Computed values

With PBEsol, we obtain for B2 IrAl (space group Pm$\bar{3}$m, cubic) a bulk elastic modulus of 248 GPa.
With r2SCAN, we obtain for HfZrTi6Ge4 (space group Amm2) an electronic DOS in a window of about ±0.4 eV centered on the Fermi energy of 0.928 states/eV per atom.
Calculations on neon (Ne) (space group Im$\bar{3}$m, cubic) (ε$_{biax}$ = +1% in the (001) plane) with TASK yield an average electron effective mass of 0.78 m₀. Experiment gives unstrained Ne (solid, Fm-3m) an electron mass of 0.5 m_e (from Wannier series of CH3I impurity, impurity exciton spectra).
With r2SCAN+D3(BJ), we obtain for Al1 In2 Se3 (space group P1, triclinic) ([010] axis strained uniaxially by +3.6%) a volume of 28.4 Å³/atom.
Calculations on Fe2 Se4 Zn1 (space group C2/m, monoclinic) with r2SCAN (remark: doubtful: the cell isn't fully relaxed) yield an electronic DOS in a window of about ±0.2 eV centered on the Fermi energy of 0.798 states/eV per atom, a spin polarisation near the Fermi level of -3.88 % and a largest local spin magnetic moment μ$_{spin}$ of 3.447 μB.
Calculations on Cu1 Ga2 Te4 (space group P$\bar{4}$2m, tetragonal) with r2SCAN yield a ρ of 5.729 g cm⁻³, an average nearest-neighbor distance of 2.592 Å, a length of lattice vector a of 5.754 Å, a lattice constant c of 6.245 Å and a d$_{min}$(Cu–any atom) of 2.578 Å.
With HSE06+D3(BJ), we obtain for C10H12O8 (space group P-1) (at 3 GPa) a calculated bandgap of 4.54 eV.
Calculations on FeTi2Ga2 (space group P4/mbm) (+3% biaxial strain in the (001) plane, other dimensions held) with OFR2 yield an electronic DOS in a window of about ±0.2 eV centered on the Fermi energy of 0.662 states/eV per atom, a spin polarisation near the Fermi level of 4.73 % and a largest local spin magnetic moment μ$_{spin}$ of 2.228 μB.
With HSE06, we obtain for Bi1 Cl6 Cs1 Mn1 (space group P312, trigonal) a total magnetic moment per atom of 0.56 μ_B/atom.
Calculations on rock salt indium(III) arsenide (space group Fm$\bar{3}$m, cubic) (keeping the InP lattice) with HSE06 yield an elastic constant C$_{44}$ of 23.49 GPa, a ν$_{VRH}$ of 0.342, a v$_{L}$ (polycrystal) of 4.745 km s⁻¹, a transverse wave speed c$_{T}$ in a polycrystalline solid of 2.328 km s⁻¹ and a θ$_{D}$^el of 284.1 K. Experiment gives unstrained InAs (F-43m) a Poisson's ratio of 0.282 (isotropic average of measured elastic constants), a longitudinal speed of sound of 4.2 km/s and a transverse speed of sound of 2.35 km/s. Experiment gives unstrained InAs (sphalerite, F-43m) a Debye temperature of 249 K.
With HSE06+D3, we obtain for beta-As2Te3 (space group R-3m) (+2.25% biaxial strain in the (0001) plane) a calculated bandgap of 0.25 eV. In experiments on unstrained As2Te3 (monoclinic, C2/m), the band gap is 1.0 eV (0 K).
With HSE06+BSE, we obtain for C3ClN (space group P21/m) (at 3 GPa) an E$_{b}$ (lowest direct exciton) of 1.914 eV and an index of refraction n at a wavelength of 589 nm accounting for electron-hole attraction of 2.104.
With DD-PBE0, we obtain for Au3 In1 O6 (space group P$\bar{1}$, triclinic) a calculated bandgap of 2.06 eV.
Calculations on Ag2 Ge1 Se3 Te1 Zn1 (space group Amm2, orthorhombic) with PBEsol yield a ΔE$_{f}$ of -0.19 eV per atom.
With PBEsol, we obtain for CaIrO3-type magnesium metagermanate a reciprocal of the direction-averaged inverse hole effective mass of 1.731 m₀.
With PBEsol, we obtain for Ge2 Mn2 Tm1 (space group I4/mmm, tetragonal) (ε$_{biax}$ = -3% in the (110) plane) a calculated bandgap of 0.00 eV.